First-principles data

Crystal, Space group, Case, Theory, Remark, Result, expt.
Ga3AlN2Sb2, "R3m, #160", -, MS-B86bl, -, density of states within about 0.2 eV of the Fermi energy 0.293 states/eV per atom, -
ZrTi2RuN4, "R3m, #160", -, DFT-PBEsol, -, density of states within about 0.2 eV of the Fermi energy 0.251 states/eV per atom; Voigt–Reuss–Hill shear modulus 147.6 GPa; Hill-averaged Young's modulus 376.9 GPa; elastic constant C11 528.4 GPa; elastic constant C12 190.5 GPa; elastic constant C13 208.3 GPa, -
Mo4N3, I4/mmm, -, DFT-PBEsol, -, density of states within about 0.2 eV of the Fermi energy 0.887 states/eV per atom, -
HfPt5Al4, "P4/mmm, #123", -, LDA (VWN), -, density of states within about 0.2 eV of the Fermi energy 0.427 states/eV per atom, -
AuB, "I4/mmm, #139", on the lattice of PtB, rev-vdW-DF2, -, density of states within about 0.2 eV of the Fermi energy 0.434 states/eV per atom; average vF 6.792 10⁵ m/s, -
Mo2TiS3Se3, "R3, #146", -, DFT-PBEsol, -, density of states within about 0.2 eV of the Fermi energy 0.463 states/eV per atom, -
Cu8Ga, "I4/mmm, #139", -, DFT-PBEsol, -, density of states within about 0.2 eV of the Fermi energy 0.308 states/eV per atom, -
AlSb, "P63/mmc, #194", -, DFT (LDA), -, density of states within about 0.2 eV of the Fermi energy 0.380 states/eV per atom; average vF 7.715 10⁵ m/s, -
Mo2RuNi, "P4/mmm, #123", -, DFT-PBEsol, -, density of states within about 0.2 eV of the Fermi energy 0.632 states/eV per atom; average vF 5.064 10⁵ m/s; Voigt–Reuss–Hill shear modulus 130.0 GPa; Hill-averaged Young's modulus 338.6 GPa; elastic constant C11 376.0 GPa; elastic constant C12 262.6 GPa, -
InAlSe2Te, Cm, -1.6% biaxial strain in the (001) plane, DFT (LDA), -, density of states within about 0.2 eV of the Fermi energy 0.127 states/eV per atom, -
LiMoOsAl, "F-43m, #216", -1.2% biaxial strain in the (001) plane, MS0, -, density of states within about 0.2 eV of the Fermi energy 0.104 states/eV per atom; energy relative to the unstrained structure 3.616 meV/atom; average in-plane stress (σxx + σyy)/2 (tensile > 0) -3.384 GPa, -
Ti2V3CN4, P-6m2, on the lattice of Ti2Nb3CN4, DFT (LDA), -, density of states within about 0.2 eV of the Fermi energy 0.753 states/eV per atom; largest local spin magnetic moment μ_spin 0.004 μB, -
LaYGaSn, "Amm2, #38", on the lattice of LaYGaAl, SCAN, -, density of states within about 0.2 eV of the Fermi energy 0.766 states/eV per atom; average vF 2.877 10⁵ m/s, -
TaSn, "I4/mmm, #139", on the lattice of VSn, HISS, -, density of states within about 0.2 eV of the Fermi energy 0.609 states/eV per atom; average vF 4.883 10⁵ m/s, -
CaMgAu2Si, "I-4m2, #119", on the lattice of CaMgAu2Al, WC, -, density of states within about 0.2 eV of the Fermi energy 0.530 states/eV per atom, -
SnSiGe2, "R3m, #160", "+3% biaxial strain in the (0001) plane, other dimensions held", DFT-PBEsol, -, density of states within about 0.2 eV of the Fermi energy 0.064 states/eV per atom; energy relative to the unstrained structure 19.59 meV/atom; average in-plane stress (σxx + σyy)/2 (tensile > 0) 4.066 GPa, -
L12 TiPd3, -, -0.75% biaxial strain in the (111) plane, DFT-PBEsol, "doubtful: the average over energy may be far from the value at the Fermi level itself, and can even change the other way", density of states within about 0.2 eV of the Fermi energy 0.539 states/eV per atom, -
Hf3Se2, "I4/mmm, #139", "+1.5% uniaxial strain along [110], other dimensions held", DFT-r2SCAN, -, density of states within about 0.2 eV of the Fermi energy 0.297 states/eV per atom, -
TaSnSe2, "P-6m2, #187", -0.75% uniaxial strain along [1-100], r²SCAN+SOC, -, density of states within about 0.2 eV of the Fermi energy 0.387 states/eV per atom; average vF 5.339 10⁵ m/s, -
Nb5W3, "P4/mmm, #123", -, DFT-PBEsol, -, density of states within about 0.2 eV of the Fermi energy 0.839 states/eV per atom; Voigt–Reuss–Hill shear modulus 64.65 GPa; Hill-averaged Young's modulus 177.2 GPa; elastic constant C11 366.2 GPa; elastic constant C12 161.2 GPa; elastic constant C13 161.7 GPa, -
Zr2Se3Te, "P3m1, #156", on the lattice of Pt2Se3Te, BEEF-vdW, -, density of states within about 0.2 eV of the Fermi energy 0.243 states/eV per atom, -
V4ZnC2S, "P-6m2, #187", -, DFT (LDA), -, density of states within about 0.2 eV of the Fermi energy 0.662 states/eV per atom, -
HgCuSe2, "P3m1, #156", -, DFT-PBEsol, -, density of states within about 0.2 eV of the Fermi energy 0.568 states/eV per atom; Voigt–Reuss–Hill shear modulus 13.26 GPa; Hill-averaged Young's modulus 37.10 GPa; elastic constant C11 73.27 GPa; elastic constant C12 51.02 GPa; elastic constant C13 49.78 GPa, -
CdGeSeTe, "P3m1, #156", -, rVV10, -, density of states within about 0.2 eV of the Fermi energy 0.354 states/eV per atom, -
Pd2Ag2Al, I4/mmm, -, LDA (VWN), -, density of states within about 0.2 eV of the Fermi energy 0.273 states/eV per atom, -
Ba2Cd2Au4ZnAg, "C222, #21", -, DFT-r2SCAN, doubtful, density of states within about 0.2 eV of the Fermi energy 0.379 states/eV per atom, -
IrCu2Al4, Cmmm, -, DFT-HSE06, -, density of states within about 0.2 eV of the Fermi energy 0.186 states/eV per atom, -
alpha-Ti, -, +1.5% biaxial strain in the (10-10) plane, DFT-r2SCAN, -, density of states within about 0.2 eV of the Fermi energy 0.982 states/eV per atom; average vF 2.981 10⁵ m/s; isotropically averaged Drude plasma energy 3.797 eV; direction-averaged ρλ 12.25 10⁻¹⁶ Ω m²; energy relative to the unstrained structure 4.935 meV/atom; average in-plane stress (σxx + σyy)/2 (tensile > 0) 2.920 GPa, unstrained Ti (P63/mmc): plasma energy = 2.52 eV (Drude fit by eye to infrared optical constants)
Nb2O3, "C2/c, #15", -, DFT-HSE06, -, density of states within about 0.2 eV of the Fermi energy 0.156 states/eV per atom, -
IrAg7, "Fm-3m, #225", +1.5% biaxial strain in the (001) plane, DFT-HSE06, -, density of states within about 0.2 eV of the Fermi energy 0.304 states/eV per atom; energy relative to the unstrained structure 1.877 meV/atom; average in-plane stress (σxx + σyy)/2 (tensile > 0) 1.182 GPa, -
C15 NbCr2, -, -, AM05, -, density of states within about 0.2 eV of the Fermi energy 1.163 states/eV per atom, -
GeSc2STe3, "R3m, #160", -, mBEEF, -, density of states within about 0.2 eV of the Fermi energy 0.245 states/eV per atom, -